Calculated properties

PET-OMat-S (machine-learned potential) gives TaNbWC3 in No. 107 an energy of formation of -0.30 eV per atom.
GGA-PBE gives VNbO4 in Pmmm (+1.5% biaxial strain in the (001) plane) a calculated band gap of 0.00 eV.
GGA-PBEsol gives ordered AlP0.75Sb0.25 in No. 160 a lowest optical phonon at the zone centre (negative if imaginary) of 52.15 cm⁻¹.
GGA-PBEsol predicts that ordered BaZr0.5Ti0.5O3 in No. 38 (+3% biaxial strain parallel to (001), zero out-of-plane strain) has a hole mass (harmonic mean over directions) of 1.315 m_e and a mean in-plane stress, positive in tension of 9.287 GPa.
GGA-PBE gives GaPSe4 in No. 82 ((001) in-plane biaxial strain of -2.4%) a static permittivity of 10.5.
GGA-PBE gives L12 TaIr3 in Pm-3m a density of states within about 0.2 eV of the Fermi level of 0.366 states/eV per atom, a mean Fermi velocity of 5.997 10⁵ m/s, a shear modulus (Hill average) of 209.8 GPa, a Young's modulus (Hill average) of 518.5 GPa, an elastic constant C11 of 538.1 GPa and an elastic constant C12 of 221.2 GPa.
As measured, unstrained SrAgAs (P63/mmc) has a = 4.529, c = 8.291 Å (diffraction). LDA predicts that SrAgAs in P63/mmc (+2.4% uniaxial strain along [1-100]) has a lattice constant a of 4.511 Å, a lattice constant c of 8.118 Å, a density of 6.380 g/cm³, a mean distance to the nearest neighbour of 2.804 Å, a shortest distance from As to its first shell of neighbours of 2.576 Å and a longest distance from As to its first shell of neighbours of 2.601 Å.
GGA-PBEsol predicts that MgNi2Zn in Fm-3m (on the lattice of MgNi2Sn) has a density of states within about 0.2 eV of the Fermi level of 0.650 states/eV per atom, a mean Fermi velocity of 4.379 10⁵ m/s, an elastic constant C11 of 53.13 GPa, an elastic constant C12 of 73.17 GPa, an elastic constant C44 of 55.22 GPa and a largest spin moment on one atom of 0.000 μB.
PET-OMat-S (machine-learned potential) gives Ta2ReRu in Fm-3m a lowest optical phonon at the zone centre (negative if imaginary) of 145.1 cm⁻¹.
GGA-PBE gives AuIn in Cmmm (at 3 GPa) a density of states within about 0.2 eV of the Fermi level of 0.266 states/eV per atom and a mean Fermi velocity of 13.12 10⁵ m/s.
optB88-vdW gives ZrTaSe4 in No. 164 a volume of 24.3 Å³ per atom.
GGA-PBE gives Al3PAs2 in No. 156 (+1.5% biaxial strain parallel to (11-20), zero out-of-plane strain) (remark: doubtful) a mean electron mass of 0.34 electron masses.